First-principles data

Task: estimate the LDA result for FeRuP₂ in C2.
Answer: N(E) within ~0.4 eV of EF 0.596 states/eV per atom

Task: estimate the r²SCAN+SOC result for V_{Hf} (q = 0) in Hf₄Zr₂CN₅ in C2/m (36-site supercell).
Answer: N(E) within ~0.4 eV of EF 0.212 states/eV per atom

Q: What does r2SCAN give for a slab cut parallel to the (101̄1) plane of Al (film thickness ~11 Å)?
A: The N(E) within ~0.2 eV of EF is 0.456 states/eV per atom.

Task: estimate the r2SCAN result for the (110) surface of Mn₃FeNi₂ in P4/mmm (4.0 Å thick).
Answer: surface energy σ 1.9 J/m²

Q: What does PBEsol give for Fe₅Co₂Ni₅ in C2/m?
A: The a-axis lattice constant is 10.54 Å, the length of lattice vector b is 3.545 Å, the cell length c is 7.712 Å, the ρ is 8.884 g/cm³, the average nearest-neighbour interatomic distance is 2.438 Å and the angle β between the conventional lattice vectors a and c is 116.4 degrees.

Task: estimate the HSE06 result for the (110) surface of Ti8Ta in I4/mmm (6.1 Å film) (remark: doubtful: it includes the strain energy of another functional's geometry).
Answer: surface energy σ 1.7 J/m²

Task: estimate the PBEsol result for CsCl-type NpTe.
Answer: net magnetic moment μ 2.4 μB per atom

Task: estimate the PBEsol+D3(BJ) result for Se_{Sn} (q = 0) (next to 5 S and 1 Se) in a sheet of Sn₃S₄Se₂ (27-site supercell).
Answer: E_vac − E_VBM 6.2 eV

Task: estimate the HSE06 result for the (101) surface of Ru4NiAl5 in P4/mmm (11.7 Å film).
Answer: N(E) within ~0.2 eV of EF 0.293 states/eV per atom

Task: estimate the HSE03 result for Zr₅NbB₄C in C2/m.
Answer: calculated energy gap 0.0 eV

Experimentally, NdSbTe (P4/nmm) has a = 4.312, c = 9.371 Å.
Task: estimate the PBEsol result for NdSbTe in P4/nmm.
Answer: a-axis lattice constant 4.311 Å, cell length c 9.163 Å, ρ 7.676 g/cm³, average nearest-neighbour interatomic distance 3.118 Å and minimum interatomic distance 3.048 Å

Task: estimate the PBEsol result for Y3CuGa2Al3 in P-62m.
Answer: cell volume per atom 19 Å3/atom

Task: estimate the r2SCAN result for Pb_{Sb} in half-Heusler ZrRhSb (x_Pb = 12.5%).
Answer: calculated largest energy gap near the Fermi level 1.234 eV and calculated energy separation between the highest filled and lowest empty states 0.000 eV

Q: What does HSE06+D3(BJ) give for V_{Sn} (q = 0) (next to 4 S and 2 Se) in HfSn₃S₇Se in Cm (24-atom supercell, referenced to the pure elements) (remark: doubtful: it includes the strain energy of another functional's geometry)?
A: The formation energy is 3.9 eV.

Q: What does PBEsol give for the (010) surface of ordered PbS₀.₄Se₀.₂Te₀.₄ in C2/m (4.4 Å thick)?
A: The CBM depth below vacuum is 3.4 eV.

Q: What does PBEsol give for Si_{Ni} in L12 Ni₃Ge (sublattice concentration 1/24)?
A: The N(E) within ~0.4 eV of EF is 0.568 states/eV per atom.

Task: estimate the HISS result for the (112̄0) surface of Ti₂InN in R3m (9.1 Å thick).
Answer: N(E) within ~0.2 eV of EF 0.386 states/eV per atom

Task: estimate the HSE06 result for Nb_{Ge} in α-GeTe in R3m (sublattice concentration 1/27).
Answer: substitution energy 0.2 eV

Q: What does r²SCAN+rVV10 give for Gaᵢ (q = 0) in La₂IrPt₃Ga₄ in P4̄m2 (30-atom supercell, referenced to the pure elements)?
A: The formation energy is 1.7 eV.

Q: What does MACE-MPA-0 (machine-learned potential) give for Sr2Mg2Zn3AuGa4 in Cm?
A: The enthalpy of formation is -0.4 eV/atom.

Q: What does r2SCAN give for Sn₄Se₃S₂ in Cm?
A: The N(E) within ~0.4 eV of EF is 0.391 states/eV per atom and the enthalpy of mixing ΔH_mix from the I4/m end members Sn₄S₅ and Sn₄Se₅ is 4.115 meV per atom.

Task: estimate the SOGGA11 result for a neutral Al vacancy (site 2 of 2) in In2GaAlSb4 in Pm (32-atom cell, from the pure elements) (remark: doubtful: it includes the strain energy of another functional's geometry).
Answer: formation energy 2.3 eV

Q: What does PBEsol give for the (001) surface of CrB-type SrGe in Cmcm (10.3 Å thick)?
A: The electron work function is 3.1 eV.

Q: What does r2SCAN give for the (11-20) surface of NaGeBiTe3 in P3m1 (8.6 Å film)?
A: The E_vac − E_VBM is 4.7 eV.